Calculated properties

NbWCo6 (P-6m2); PET-OMat-S (machine-learned potential); frequency of the lowest Γ-point optical mode (negative values denote imaginary frequencies) 113.2 cm^-1
AlBN2 (Amm2); r2SCAN (remark: doubtful); harmonic mean of the directional hole effective masses 1.143 m0
AuSbTeSe (R3m); r2SCAN; volume per atom 25.2 Å³/atom
In2Al4As4BiP (P3m1); SevenNet-l3i5 (machine-learned potential); volume per atom 26.6 Å³/atom
BaPbTi2O6 (Pmm2), +1.5% biaxial strain in the (001) plane; PBEsol; volume per atom 12.8 Å³/atom
ZrW3Si2Ge2 (Pmm2); PBEsol; formation enthalpy -0.10 eV atom⁻¹
MgZnAl4O8 (F-43m); optB88-vdW; calculated electronic band gap 4.71 eV
Sn2SeTe, isolated sheet; PBEsol; lattice parameter a 4.354 Å; cell length b 8.680 Å; ⟨dNN⟩ 2.786 Å; separation of the outermost nuclei along the surface normal 3.206 Å
LaYAl2O6 (R32), +1% biaxial strain parallel to (0001); PBE; harmonic mean of the directional hole effective masses 0.989 m0; strain energy per atom 2.702 meV/atom; direction-averaged in-plane stress σip (positive for tension) 4.272 GPa
Hg2AsI (R3m); SevenNet-0 (machine-learned potential); G_Hill 4.68 GPa; aggregate Young's modulus Y (VRH) 12.89 GPa; elastic stiffness constant C11 42.03 GPa; elastic stiffness constant C12 26.47 GPa; elastic stiffness constant C13 5.79 GPa; elastic stiffness constant C33 19.13 GPa
HfCrN2 (P4/mmm); MACE-MPA-0 (machine-learned potential); volume per atom 10.4 Å³/atom
fluorite-type CoSi2 (Fm-3m), under an applied pressure of 15 GPa; LAK; calculated electronic band gap 0.00 eV
Mn2STe (P21/m), -1.6% uniaxial strain along [001]; PBE; calculated electronic band gap 0.00 eV
Ga3AlSb4 (Pmm2); HSE06@PBE (remark: doubtful: the step to a band edge, which was taken from another method's bands, may not hold here); calculated electronic band gap 0.91 eV
w-BN; PBEsol+D3(BJ); frequency of the lowest Γ-point optical mode (negative values denote imaginary frequencies) 468.9 cm^-1; orientationally averaged electronic relative permittivity εr,∞ 4.634; vs experiment: BN (F-43m): electronic permittivity = 4.46
Ce (Fm-3m), started as fcc; PBEsol; lattice parameter a 4.588 Å; density ρ 9.638 g/cc; ⟨dNN⟩ 3.244 Å; minimum Ce–neighbor distance d_min 3.244 Å; vs experiment: a = 4.82 Å (dense fcc (low-temperature), below 100 K); Ce (cubic): density = 6770 kg/m³ (293 K)
KGe3P3 (Pmc21); SevenNet-l3i5 (machine-learned potential); frequency of the lowest Γ-point optical mode (negative values denote imaginary frequencies) 35.35 cm^-1
rutile-type SiO2, under an applied pressure of 4 GPa; PBEsol; frequency of the lowest Γ-point optical mode (negative values denote imaginary frequencies) 211.6 cm^-1; orientationally averaged electronic relative permittivity εr,∞ 3.462; vs experiment: SiO2 (amorphous) at ambient pressure: electronic permittivity = 2.1
YScBN3 (Imm2); r2SCAN (remark: doubtful: it includes the strain energy of another functional's geometry); formation enthalpy -0.97 eV atom⁻¹
AuTlO2 (P6_3/mmc); PBE; density ρ 10.49 g/cc; ⟨dNN⟩ 2.106 Å; lattice parameter a 3.546 Å; c 12.59 Å; average of the 6 shortest interatomic distances from the Tl site 2.333 Å
cubic GaN; GW (G0W0@PBEsol); calculated minimum direct energy gap 2.621 eV; vs experiment: band gap = 3.3 eV (zincblende, 0 K, direct)
Ti2ZrMoC4 (C2/m), -1.5% biaxial strain parallel to (001); PBEsol; calculated electronic band gap 0.00 eV
MoB2 (P6_3/mmc), +0.75% strain applied along the [1-100] axis; PET-MAD-S 1.6 (machine-learned potential); strain energy per atom 0.759 meV/atom; tension-positive uniaxial stress 3.466 GPa
Sn2Ge3 (R-3m), -1.6% biaxial strain parallel to (0001); PBE; ε⊥ (normal to the (0001) plane) 0.742 %
C15 ZrMn2 (Fd-3m), ferromagnetic (001) sheets with alternating magnetization; LDA; density of electronic states g(E) within roughly 0.2 eV on either side of the Fermi level 1.525 states/eV per atom; largest local spin magnetic moment μ_spin 0.849 Bohr magnetons
ferroelectric LiNbO3 (R3c); PBE; lattice parameter a 5.186 Å; c 14.00 Å; density ρ 4.517 g/cc; ⟨dNN⟩ 1.924 Å; minimum Nb–neighbor distance d_min 1.885 Å; vs experiment: a = 5.148 Å (trigonal, single crystal), density = 4.64 g/cm³ (trigonal 3m, single crystal)
Zr3Si3N8 (C2); revPBE (remark: doubtful); harmonic mean of the directional hole effective masses 1.468 m0
InGaNAs (P3m1), +1% biaxial strain parallel to (11-20), zero out-of-plane strain; r2SCAN; density of electronic states g(E) within roughly 0.2 eV on either side of the Fermi level 0.086 states/eV per atom; strain energy per atom 2.537 meV/atom; direction-averaged in-plane stress σip (positive for tension) 2.169 GPa
Hg5SeTe4 (I4/mmm), in the Pb5SeTe4 lattice; r2SCAN; ⟨dNN⟩ 2.870 Å; average of the 6 shortest interatomic distances from the Hg site 3.245 Å
Zr2MoRu3Si3 (Amm2), -1% strain applied along the [100] axis; r2SCAN; lattice parameter a 3.684 Å; cell length b 11.03 Å; c 6.720 Å; density ρ 8.103 g/cc; ⟨dNN⟩ 2.528 Å; shortest Si–neighbor distance in the first coordination shell 2.384 Å
CdSnO3 (C2/m), +2% biaxial strain parallel to (001); LDA; lattice parameter a 14.20 Å; cell length b 3.325 Å; c 6.019 Å; density ρ 6.771 g/cc; ⟨dNN⟩ 2.045 Å; shortest O–neighbor distance in the first coordination shell 1.973 Å; vs experiment: unstrained CdSnO3 (perovskite type, Pnma): density = 7.615 g/cm³ (X-ray cell volume)
Ir3Co2Al5 (C2/m); PET-OMat-S (machine-learned potential); frequency of the lowest Γ-point optical mode (negative values denote imaginary frequencies) 117.4 cm^-1